Simulation summary

| crystal | space group | system | measured | theory | remark | result |
|---|---|---|---|---|---|---|
| rhombohedral IrNi | R-3m | - | - | r2SCAN | - | density of states N(E) averaged over approximately EF ± 0.4 eV 1.349 states/eV per atom |
| orthorhombic ScNiSn(100) | Pnma | 13.2 Å film | - | HSE12 | - | work function 4.35 eV |
| tetragonal Ag8Ge(100) | I4/mmm | 12.9 Å film | - | r2SCAN+SOC | - | density of states N(E) averaged over approximately EF ± 0.2 eV 0.275 states/eV per atom |
| Bi2Ge3O9 | P63/m | - | - | HSE06 | - | computed largest spacing between adjacent energy levels near the Fermi level 4.482 eV; computed gap between the highest occupied and lowest unoccupied levels 4.482 eV |
| triclinic Hf3Zr3RuS | P1 | - | - | PET-OMat-S (machine-learned potential) | - | bulk modulus B0 116 GPa |
| bridgmanite (MgSiO3) | Pnma | substitutional Na impurity at the Mg site (NaMg), 1 in 8 | - | PBEsol | doubtful | net spin magnetisation per cell 0.213 μB; maximum spin magnetic moment on a single atom 0.030 μB |
| tetragonal ordered Rb0.5Li0.5Cl(100) | P4/nmm | 11.8 Å film | - | HSE12s | doubtful: it includes the strain energy of another functional's geometry | surface energy 0.19 J m⁻² |
| orthorhombic AgAlO2 | - | - | optical gap = 2.95 eV (at an unstated temperature, on a powder) | r2SCAN+SOC | - | computed largest spacing between adjacent energy levels near the Fermi level 1.235 eV; computed gap between the highest occupied and lowest unoccupied levels 1.235 eV |